Task: estimate the PBEsol result for kesterite Cu2S4SnZn.
Answer: volume per atom 19 Å³/atom
In experiments on it, the volume is 20.02 Å³/atom (293 K, diffraction).

Task: estimate the r²SCAN result for rhombohedral Br6MnPt (No. 148).
Answer: formation energy from the elements -0.7 eV atom⁻¹

Task: estimate the HSE06 result for monoclinic Cu2HgS4Si (No. 7) (sheared by +1.5% between the [001] and [010] axes).
Answer: calculated direct gap E_g,dir 1.958 eV, elastic strain energy 0.371 meV atom⁻¹ and shearing stress 0.407 GPa

Q: What does PET-MAD-S 1.6 (machine-learned potential) give for rhombohedral Pb5Pt6Sn (No. 155)?
A: The volume per atom is 22 Å³/atom.

Task: estimate the PBEsol result for orthorhombic N4TaTiZr2 (No. 25).
Answer: DOS within ~0.2 eV of E_F 0.361 states/eV per atom, Voigt–Reuss–Hill shear modulus 170.4 GPa, Young's modulus E in the Hill approximation 428.6 GPa, ν_VRH 0.257, polycrystalline longitudinal sound velocity 7.636 km s⁻¹ and polycrystalline transverse sound velocity 4.365 km s⁻¹

Q: What does HSE06 give for Nb3Co2In3 (P-62m)?
A: The volume per atom is 17 Å³/atom.

Task: estimate the LDA result for tetragonal Al7Ba2Mg (No. 115).
Answer: formation energy from the elements -0.3 eV atom⁻¹

Q: What does PBEsol give for rhombohedral AlIn4N5 (No. 160)?
A: The volume per atom is 14 Å³/atom.